DFT results

crystal & space group & functional & V/N [Å³/atom] & measured \\
\hline
Ba$_2$NF & R3m & r²SCAN & 22.7 & - \\
ZrCl & P$\bar{3}$m1 & r²SCAN+rVV10 & 22.1 & ZrCl (R-3m): volume 22.37 Å³/atom (diffraction) \\
L12 Ag3Au & Pm-3m & r²SCAN & 17.3 & - \\
Sc$_2$SnAs & Cmcm & r²SCAN & 22.3 & - \\
Mn$_2$RhAu$_6$ & C2/m & r²SCAN & 16.6 & - \\
BaPtGa6 & P4/mmm & r²SCAN & 20.2 & - \\
Rb$_2$Zn$_3$ScF$_{12}$ & R$\bar{3}$m & r²SCAN & 15.6 & - \\
W$_3$Cr$_5$ & Amm2 & r²SCAN & 13.9 & - \\
SrCaPdSi$_3$ & Fmmm & r²SCAN & 22.1 & - \\
Ba$_4$Ru$_3$NbO$_{12}$ & R$\bar{3}$m & r²SCAN & 13.8 & - \\
ScFeSi$_2$ & Pbam & r²SCAN & 14.2 & - \\
SrLa$_4$P$_5$ & Immm & r²SCAN+rVV10 & 27.9 & - \\
Na$_2$PmSmS$_4$ & P2/m & r²SCAN & 23.9 & - \\
V$_3$Pd$_5$ & Cmmm & r²SCAN & 14.6 & - \\
RuPt$_2$ & Cmcm & r²SCAN & 14.7 & - \\
Cs2Cd3I8 & Cm & r²SCAN+rVV10 & 45.0 & - \\
MgZn$_6$V$_{12}$O$_{24}$ & P1 & r²SCAN+U & 10.6 & - \\
CrSe$_2$ & P6$_3$/mmc & r²SCAN+rVV10 & 20.3 & - \\
LiAg$_3$Br$_4$ & I$\bar{4}$2m & r²SCAN+rVV10 & 28.2 & - \\
La2MnCo2 & Immm & r²SCAN & 20.7 & - \\
Mg$_5$NbRh$_6$ & Cmmm & r²SCAN & 14.9 & - \\
Rb$_4$CuAuP$_2$ & C2/m & r²SCAN+rVV10 & 29.1 & - \\
AgPuF5 & C2/c & r²SCAN & 14.3 & - \\
Zr$_2$Pt$_2$Zn$_3$ & C2/m & r²SCAN & 16.9 & - \\